Calculated properties

monoclinic Cu2MgSiTe3S (space group Cm) | hybrid DFT (HSE06) | energy of formation -0.50 eV/atom
herzenbergite (tin monosulfide) | r2SCAN+rVV10 | energy of formation -0.52 eV/atom; vs measured: formation enthalpy -0.518 eV/atom (298 K)
quadruple perovskite LaCu3Cr4O12 | r2SCAN+U | energy of formation -1.97 eV/atom
beta1-trinickel silicide | DFT (r2SCAN) | energy of formation -0.43 eV/atom; vs measured: formation enthalpy -35.5 kcal/mol (298 K)
trigonal BaLa8CoSi6O26 (space group P3) | DFT (r2SCAN) | energy of formation -3.41 eV/atom
monoclinic FeCo6 (space group C2/m) | DFT (r2SCAN) | energy of formation -0.06 eV/atom
monoclinic FeSO4·4H2O (space group P21/c) | r2SCAN+U+rVV10 | energy of formation -1.28 eV/atom; vs measured: formation enthalpy -508.9 kcal/mol for FeSO4(H2O)4 (298.15 K)
K2PtCl6-type potassium hexahydridosilicate | DFT (r2SCAN) | energy of formation -0.25 eV/atom
trigonal LiAg4F5 (space group P3m1) | DFT (r2SCAN) | energy of formation -1.50 eV/atom
orthorhombic Hg2ZnS3 (space group Cmc21) | r2SCAN+rVV10 | energy of formation -0.45 eV/atom
orthorhombic SrInAl (space group Pnma) | DFT (r2SCAN) | energy of formation -0.44 eV/atom
A15 Ti3Hg (space group Pm-3n) | DFT (r2SCAN) | energy of formation -0.14 eV/atom
MnCo3Ge2 (space group P-3m1) | DFT (r2SCAN) | energy of formation -0.16 eV/atom
In3VO6 (space group R-3) | hybrid DFT (HSE06) | energy of formation -1.89 eV/atom
CoNi3Si4 (space group Pm) | DFT (r2SCAN) | energy of formation -0.47 eV/atom
ZrTiCr4 (space group P-3m1) | DFT (PBEsol) | energy of formation -0.05 eV/atom
monoclinic Cu2B2TeSe3 (space group C2) | hybrid DFT (HSE06) | energy of formation -0.15 eV/atom
orthorhombic BaIn2 (space group Imma) | DFT (r2SCAN) | energy of formation -0.66 eV/atom
monoclinic K3HP2O6F2 (space group Cc) | DFT (r2SCAN) | energy of formation -2.45 eV/atom
RbMo3S3 (space group P63/m) | DFT (r2SCAN) | energy of formation -0.96 eV/atom
gamma-Ti3O5 (space group C2/c) | DFT (r2SCAN) | energy of formation -3.23 eV/atom; vs measured: Ti3O5 (C2/m): formation enthalpy -2443 kJ/mol (298 K)
orthorhombic Fe14CoSi (space group Cmmm) | DFT (r2SCAN) | energy of formation -0.09 eV/atom
orthorhombic KFeO2 (potassium ferrite) (space group Immm) | r2SCAN+U | energy of formation -1.68 eV/atom; vs measured: KFeO2 (Pbca): formation enthalpy -691 kJ/mol (298 K, thermochemical tables)
Mn9Co4Ga11 (space group C2/m) | DFT (r2SCAN) | energy of formation -0.14 eV/atom